Computed values

Formula & Space group & System & Theory & Remark & Result & experiment \\
\hline
C$_6$H$_2$B$_2$Cl$_2$Se$_4$ & #2 & - & DD-r²SCANH & - & computed smallest direct gap 5.089 eV & - \\
WMoNi$_2$ intermetallic & #123 & - & PBEsol & - & density of states within about 0.2 eV of the Fermi level 1.032 states/eV per atom; shear modulus (Hill average) 107.0 GPa; Young's modulus (Hill average) 283.6 GPa; elastic constant C11 486.0 GPa; elastic constant C12 131.0 GPa; elastic constant C13 214.6 GPa & - \\
Mg$_2$HfGa intermetallic & #123 & - & HSEsol & - & computed band gap 0.0 eV & - \\
Ta$_3$W$_3$Mo$_2$ intermetallic & #71 & uniaxial strain ∥ [001]: +2.4% & PET-OMat-S (machine-learned potential) & - & volume 17 Å³ per atom & - \\
Co2B & I4/mcm & - & PBEsol & - & volume 8 Å³ per atom & volume 8.85 Å³/atom (diffraction) \\
cadmium mercury zinc sulfide (Cd$_2$Hg$_3$ZnS$_6$) & #156 & - & PBEsol & - & volume 24 Å³ per atom & - \\
CaBaSbH & #186 & - & PBEsol & - & elastic constant C13 21.91 GPa; elastic constant C33 30.16 GPa; elastic constant C44 19.07 GPa; Poisson's ratio (Hill average) 0.291; longitudinal speed of sound in a polycrystal 3.402 km/s; transverse speed of sound in a polycrystal 1.847 km/s & - \\
silver copper tin sulfide (Ag$_2$CuSnS$_4$) & #121 & - & PET-OMat-S (machine-learned potential) & without LO-TO splitting & top optical phonon 298 cm⁻¹ & - \\
cobalt nickel silicide (CoNi$_5$Si$_6$) & #25 & - & PET-OMat-S (machine-learned potential) & - & volume 12 Å³ per atom & - \\
hafnium niobium oxide (Hf$_3$NbO$_8$) & #115 & biaxially strained by -2.25% in the (001) plane & PET-OMat-S (machine-learned potential) & - & volume 11 Å³ per atom & - \\
indium cobalt nickel selenide (InCo$_4$NiSe$_8$) & #216 & - & LDA & - & density of states within about 0.4 eV of the Fermi level 0.583 states/eV per atom & - \\
Cs4RbKAs2 & P-62m & - & PET-OMat-S (machine-learned potential) & - & bulk modulus 10 GPa & - \\
B$_2$NP & #51 & - & PET-MAD-S 1.6+D3(BJ) (machine-learned potential) & - & energy of formation -0.3 eV per atom & - \\
TiZr$_2$Cu intermetallic & #99 & - & PBEsol & without LO-TO splitting & top optical phonon 238 cm⁻¹ & - \\
As$_2$S$_7$ & #2 & - & PET-OMAD-S+D3(BJ) (machine-learned potential) & - & bulk modulus 25 GPa & - \\
Nb$_2$Ga intermetallic & #139 & - & PBEsol & - & energy of formation -0.2 eV per atom & - \\
indium gallium arsenide (In$_3$GaAs$_4$) & #38 & biaxially strained by +4.5% in the (001) plane & HSE06 & - & volume 30 Å³ per atom & - \\
zinc rhodium silicide (ZnRhSi$_2$) & #129 & - & SevenNet-l3i5 (machine-learned potential) & - & volume 15 Å³ per atom & - \\
Al$_2$NiCoIr$_2$Hf$_2$ & #115 & uniaxial strain ∥ [100]: -2% & r2SCAN & - & lattice constant c 6.282 Å; density 12.90 g/cm³; mean distance to the nearest neighbour 2.649 Å; shortest distance from Ni to its first shell of neighbours 2.647 Å; longest distance from Ni to its first shell of neighbours 2.714 Å; mean transverse strain 0.685 % & - \\
MgAg$_{2}$SiTe$_{4}$ & I$\bar{4}$2m & -1% [110] uniaxial strain & HSE06 & - & volume 31 Å³ per atom & - \\
MoGe2 & P6222 & -1.5% biaxial strain in the (0001) plane & HSE06 & - & volume 15 Å³ per atom & unstrained MoGe2 (Pnma): volume 15.65 Å³/atom (diffraction) \\
barium silver iridium fluoride (BaAg$_2$IrF$_8$) & #10 & - & r2SCAN & - & volume 15 Å³ per atom & - \\
SiCoGe & #62 & uniaxial strain ∥ [010]: +1% & PBEsol & - & density of states within about 0.4 eV of the Fermi level 0.594 states/eV per atom; energy relative to the unstrained cell 0.714 meV/atom; uniaxial stress, positive in tension 1.655 GPa & - \\
CuBC$_4$N$_4$ & #215 & biaxially strained by +1% in the (110) plane & TM & - & volume 16 Å³ per atom & - \\